DFT results

NbPt2Si3 (space group Pmc21), Zn substituting for Si (next to 1 Nb, 5 Pt and 2 Si), 1 in 12 by PET-OMat-S (machine-learned potential) -> substitution energy E$_{sub}$ 0.7 eV
AlGa$_{3}$PAs$_{3}$ (space group P1), Si$_{\mathrm{Al}}$ defect, site fraction 1/4 by PBE -> calculated largest gap near E$_{F}$ 0.637 eV, calculated HOMO-LUMO gap 0.000 eV
NiFe$_{3}$B$_{2}$ (space group Fmm2) by LDA -> lattice parameter a 4.092 Å, b lattice parameter 6.929 Å, unit cell dimension c 7.033 Å, theoretical density 8.255 g/cm^3, average nearest-neighbour interatomic distance 2.088 Å, minimum distance between any two atoms 2.046 Å
rhombohedral graphite (carbon) (space group R-3m), ultrathin sheet, 1L nanosheet by LDA (remark: doubtful) -> electron work function 4.5 eV [experiment: C (P63/mmc): work function = 4.8 eV (film, 7 layers, Kelvin probe force microscopy in ultra-high vacuum)]
V$_{2}$CSi (space group R-3m) by r²SCAN -> mean density of states in a window of roughly ±0.4 eV centred on E$_{F}$ 0.869 states/eV per atom
Al2PAs (space group P-4m2), (100) surface, 13.9 Å film by LDA -> CBM depth below vacuum 4.7 eV
Si2CGe (space group P63mc) by PET-OMat-S (machine-learned potential) -> V/N 15 Å³/atom
Zn$_{2}$MgO$_{3}$ (space group Pmm2), N$_{\mathrm{O}}$ defect (site 4 of 4), site fraction 1/24 by MACE-MPA-0+D3(BJ) (machine-learned potential) -> substitution energy E$_{sub}$ 4.8 eV
cubic lanthanum trihydride, (110) face, 11.7 Å thick layer by PBE+D3(BJ) -> CBM depth below vacuum 1.8 eV
TiTa2N3 (space group I4/mmm), (001) surface, 6.5 Å film by vdW-DF-cx (remark: doubtful: it includes the strain energy of another functional's geometry) -> surface energy σ 1.8 J m-2
In$_{6}$As$_{3}$Sb$_{2}$P (space group P31m) by PET-OMAD-S+D3(BJ) (machine-learned potential) -> K$_{0}$ 55 GPa
TiSiC$_{2}$ (space group Cm) by LDA (remark: doubtful: it includes the strain energy of another functional's geometry) -> heat of formation -0.1 eV/atom
CsCl-type RhMn by PBE (remark: doubtful) -> average v$_{F}$ 3.588 10⁵ m/s
MgB$_{2}$Si$_{2}$ (space group Pnnm) by PBEsol -> lattice parameter a 5.634 Å, b lattice parameter 7.101 Å, unit cell dimension c 3.396 Å
AlB$_{3}$N$_{4}$ (space group Pm), Hg$_{\mathrm{Al}}$ defect, site fraction 1/4 by mBJ -> total spin magnetic moment of the cell 1 Bohr magnetons, highest spin moment of any atom 0.370 Bohr magnetons
Zr$_{2}$ScC$_{3}$ (space group I4/mmm), v$_{\mathrm{Sc}}$ (q = 0) defect, calculated in a cell of 30 atoms by LDA -> mean density of states in a window of roughly ±0.4 eV centred on E$_{F}$ 0.365 states/eV per atom
TiZrSi$_{2}$ (space group Pmn2$_{1}$), (100) face, 5.6 Å thick layer by WC -> mean density of states in a window of roughly ±0.2 eV centred on E$_{F}$ 0.547 states/eV per atom
ZrYCl$_{2}$, Y$_{\mathrm{Zr}}$ (q = 0) defect in a sheet, calculated in a cell of 36 atoms by PBE -> thickness t measured between outermost atomic centres 6.225 Å, mean outward NN displacement Δr around the defect 0.192 Å, greatest distance moved by any host atom 0.195 Å
PtNi3, (111) film, about 8 Å thick, with Mn for the outermost Pt by r²SCAN -> net magnetic moment μ 1.1 μB/atom
Mo$_{3}$Nb$_{2}$ (space group C2/m), (100) face, 13.0 Å thick layer by r2SCAN+SOC -> mean density of states in a window of roughly ±0.2 eV centred on E$_{F}$ 0.713 states/eV per atom
Ge$_{3}$C (space group R3m) by PBEsol -> mean density of states in a window of roughly ±0.2 eV centred on E$_{F}$ 0.157 states/eV per atom
Ni2CuSn (space group Ama2), (100) surface, 8.5 Å film by MACE-MPA-0 (machine-learned potential) -> surface energy σ 1.2 J m-2
rock-salt sodium chloride (space group Fm-3m) by PBEsol -> V/N 22 Å³/atom [experiment: volume = 22.42 Å³/atom (295 K, diffraction)]
GaAlAs$_{2}$ (space group P3m1), (11-20) face, 12.0 Å thick layer by HSE06@PBE -> ionization potential 5.6 eV